Calculated properties

compound & symmetry & functional & atomic volume [Å³ per atom] & observed \\
\hline
KLi2Np3S8 & R3m & r2SCAN+rVV10 & 25 & - \\
HfRuI$_{6}$ & P-31m & r2SCAN+rVV10 & 36 & - \\
MgCuSb & P63/mmc & r2SCAN meta-GGA & 20 & MgCuSb (F-43m): volume 19.55 Å³/atom (diffraction) \\
RbLiPuCl$_{6}$ & P-31c & r2SCAN+rVV10 & 31 & - \\
Sc$_{4}$SbAsTe$_{2}$ & P2/m & r2SCAN meta-GGA & 24 & - \\
SbP$_{4}$O$_{12}$ & P2$_{1}$ & r2SCAN meta-GGA & 13 & - \\
Cu2CrSe4 & P-42m & r2SCAN+rVV10 & 22 & - \\
Pb$_{2}$CoPoO$_{6}$ & P-1 & r2SCAN+U & 14 & - \\
NaSr$_{2}$SbO & P4/mmm & r2SCAN+rVV10 & 24 & - \\
AlPSe4 & C2/c & r2SCAN+rVV10 & 28 & - \\
C$_{10}$H$_{5}$F$_{4}$MnO$_{2}$ & P-1 & r2SCAN+rVV10 & 11 & volume 12.01 Å³/atom (293 K, diffraction) \\
Ca2Pt2Al3Sn & Cm & r2SCAN meta-GGA & 20 & - \\
Zr$_{3}$Si & P4$_{2}$/n & r2SCAN meta-GGA & 21 & - \\
La$_{2}$RuGa$_{2}$Ge$_{4}$ & I4/mmm & r2SCAN meta-GGA & 20 & - \\
UNp3N4 & I4/mmm & r2SCAN meta-GGA & 15 & - \\
KAgGaF$_{6}$ & C2 & r2SCAN meta-GGA & 16 & - \\
Yb2Pd6In13 & C2/m & r2SCAN meta-GGA & 21 & volume 20.59 Å³/atom (diffraction) \\
AgZn5Al4 & C2/m & r2SCAN meta-GGA & 15 & - \\
silver(II) sulfate & Pnma & r2SCAN meta-GGA & 13 & - \\
HfZr$_{2}$NbO & P4/mmm & r2SCAN meta-GGA & 18 & - \\
MgTi$_{2}$Sn & P4/mmm & r2SCAN meta-GGA & 19 & - \\
ZrAuIn & P6$_{3}$mc & r2SCAN meta-GGA & 21 & - \\
SrZnGa & P-6m2 & r2SCAN meta-GGA & 25 & - \\
Mg2Pt4ZnSi3 & P-4m2 & r2SCAN meta-GGA & 16 & - \\